Calculated properties

compound  space group  method  V/N [Å^3/atom]  expt.
PdO  Fm-3m, no. 225  r2SCAN meta-GGA  11.5  PdO (P42/mmc): volume 12.23 Å³/atom (diffraction)